First-principles data

MoPAs in C2/m, #12 by optB86b-vdW -> near-Fermi-level density of states (DOS, window half-width ≈ 0.2 eV) 0.263 states/eV per atom
In3BN3P in P3m1, #156, +2% isotropic strain within the (11-20) plane by r²SCAN -> volume per atom 15 Å3/atom
Zn4SiGeO8 in F-43m, #216 by r2SCAN+D3(BJ)-ATM -> static relative permittivity 12
SrAl2S4 in I422, #97, -1.6% isotropic strain within the (110) plane by QSGW -> calculated band gap 6.0 eV
Cs2PtCl2Br2 in Pmm2, #25, -1% isotropic strain within the (001) plane by PBEsol -> static relative permittivity 5
Li3Ag2HgAt6 in P31m, #157 by PET-MAD-S 1.6 (machine-learned potential) (remark: without LO-TO splitting) -> highest optical phonon frequency at Γ 262 cm⁻¹
TiGa2Al in I-4m2, #119 by r²SCAN -> enthalpy of formation -0.4 eV/atom
CaO2 in Cmcm, #63 by HSE06 -> calculated band gap 4.5 eV
InSnSb in P63mc, #186, -2.4% uniaxial deformation along [0001] by PET-OMAD-S (machine-learned potential) (remark: without LO-TO splitting) -> highest optical phonon frequency at Γ 129 cm⁻¹
Ru2IrAg in Pmmm, #47 by rSCAN -> calculated band gap 0.0 eV
ReSn2S2Se4 in P3m1, #156 by rVV10 (remark: without LO-TO splitting) -> highest optical phonon frequency at Γ 302 cm⁻¹
Sc3Co6AlIn2 in C2/m, #12 by HSE06 -> enthalpy of formation -0.1 eV/atom
CaLi2In in Fm-3m, #225 by HSE06 -> calculated band gap 0.0 eV
YScSe2 in R-3m, #166 by PBEsol -> θ_D^el 313.6 K
Rb2PbZnF6 in Fm-3m by PET-MAD-S 1.6 (machine-learned potential) -> arithmetic mean of the Voigt and Reuss shear moduli 20.43 GPa, E_Hill 54.94 GPa, elastic stiffness constant C11 110.6 GPa, elastic stiffness constant C12 32.89 GPa, elastic stiffness constant C44 12.89 GPa, Poisson's ratio from the Hill-averaged bulk and shear moduli 0.344
B4P2BiSb in P-4m2, #115 by PET-OMat-S (machine-learned potential) -> elastic stiffness constant C44 106.1 GPa, Poisson's ratio from the Hill-averaged bulk and shear moduli 0.177, polycrystalline longitudinal elastic wave velocity v_l 6.348 km s⁻¹, transverse acoustic velocity v_T in polycrystalline form 3.977 km s⁻¹, θ_D^el 525.2 K
Ta2Ni3Rh in R-3m, #166 by PBEsol (remark: doubtful: the average over energy may be far from the value at the Fermi level itself, and can even change the other way) -> near-Fermi-level density of states (DOS, window half-width ≈ 0.2 eV) 1.146 states/eV per atom
AlIn2Se2O2 in C2/m, #12 by PBEsol -> enthalpy of formation -1.1 eV/atom
LiNi2P2 in Fmmm by LDA -> near-Fermi-level density of states (DOS, window half-width ≈ 0.4 eV) 0.497 states/eV per atom
ZrNbP in I4/mmm, #139 by PBEsol -> frequency of the lowest Γ-point optical mode (negative values denote imaginary frequencies) 135.8 cm⁻¹
CaLaCd2 in Fm-3m, on the lattice of CaLaRh2 by optB88-vdW -> near-Fermi-level density of states (DOS, window half-width ≈ 0.2 eV) 0.568 states/eV per atom, mean Fermi speed 5.579 10⁵ m/s
SrO2 in Cmcm, #63 by LDA+SOC (remark: without LO-TO splitting) -> highest optical phonon frequency at Γ 934 cm⁻¹ [experimental value: SrO2 (I4/mmm): highest zone-centre phonon = 865 cm⁻¹ (powder, Raman)]
HgRhNiIn in F-43m by WC -> volume per atom 16 Å3/atom
Zr2NbMoN4 in Pmm2, #25 by PET-OMat-S (machine-learned potential) (remark: without LO-TO splitting) -> highest optical phonon frequency at Γ 629 cm⁻¹
ScZrN in P-6m2 by HSE06 -> volume per atom 16 Å3/atom
Y3GaN in Pm-3m, #221, -0.8% uniaxial deformation along [001] by HSE06 -> volume per atom 21 Å3/atom
InAl4Sb5 in I-4m2 by PBEsol -> transverse acoustic velocity v_T in polycrystalline form 2.434 km s⁻¹, θ_D^el 259.2 K
AgCd2AlTe4 in I-42m, #121, +1.5% isotropic strain within the (001) plane by HSE06 -> volume per atom 33 Å3/atom
Sr2CaMgO4 in Cmmm, #65 by rigid-ion Morse (force field) -> θ_D^el 442.1 K
Sr2InNbO6 in Fm-3m by PBEsol -> frequency of the lowest Γ-point optical mode (negative values denote imaginary frequencies) -175.5 cm⁻¹, mean electronic dielectric constant ε_∞ 4.660, static refractive index n(0) averaged over directions 2.159, birefringence n_∥ − n_⊥ relative to the optic axis 0.000
Al5N2P2As in R3m by r²SCAN -> frequency of the lowest Γ-point optical mode (negative values denote imaginary frequencies) 61.70 cm⁻¹
Rb2NaRhI4Br2 in C2/m, #12 by r2SCAN+D3(BJ) (remark: doubtful) -> hole effective mass m_h* harmonically averaged over directions 1.075 m_0